NaLaTi$_2$O$_6$ (space group P4/mmm, tetragonal); MACE-MPA-0 (machine-learned potential); V/N: 12.0 Å³ per atom
ordered Zn$_{0.5}$Hg$_{0.5}$La$_2$Se$_4$ (space group I-4, tetragonal), under biaxial strain of -1% in the (001) plane; PET-OMat-S (machine-learned potential); V/N: 32.1 Å³ per atom
VW$_7$N$_8$ (space group P3m1, trigonal); PBEsol; V/N: 9.8 Å³ per atom
ordered In$_{0.5}$Ga$_{0.5}$P (space group P3m1, trigonal); MACE-MPA-0 (machine-learned potential); V/N: 23.8 Å³ per atom
GaN; PET-MAD-S 1.6 (machine-learned potential); V/N: 11.4 Å³ per atom [experimental value: volume = 11.52 Å³/atom (diffraction)]
InAlO$_3$ (space group R-3c, rhombohedral); MACE-MPA-0 (machine-learned potential); V/N: 10.3 Å³ per atom
W3Mo5N8 (space group P-3m1), -3% biaxial strain in the (0001) plane; r2SCAN; V/N: 9.7 Å³ per atom
TlBr (space group Cmcm, orthorhombic); r2SCAN; V/N: 34.2 Å³ per atom [experimental value: TlBr (Pm-3m): volume = 31.52 Å³/atom (diffraction)]
SiS2-type BeBr$_2$; r2SCAN+D3(BJ); V/N: 26.4 Å³ per atom [experimental value: volume = 26.77 Å³/atom (diffraction)]
ZrNb$_2$N$_3$ (space group P4/mmm, tetragonal); PET-OMat-S (machine-learned potential); V/N: 11.4 Å³ per atom
InGaO$_3$ (space group R-3, rhombohedral), under biaxial strain of -1.2% in the (0001) plane; PBEsol; V/N: 11.0 Å³ per atom [experimental value: unstrained InGaO3 (P63/mmc): volume = 11.42 Å³/atom (diffraction)]
LaLuO$_3$ (space group P3m1, trigonal); rSCAN; V/N: 14.4 Å³ per atom
D022 TiAl$_3$, at 3 GPa; EAM (force field) (remark: doubtful: it relaxed to a cell whose proportions differ from the given one's by over 8%); V/N: 16.3 Å³ per atom
cubic Rb$_2$SiF$_6$; RPBE; V/N: 20.0 Å³ per atom
PbZr$_3$O$_4$F$_6$ (space group Fm-3m, cubic), at 16 GPa; PBEsol; V/N: 10.7 Å³ per atom
ZrGeSi$_2$O$_8$ (space group P3, trigonal), at 2 GPa; r2SCAN; V/N: 17.5 Å³ per atom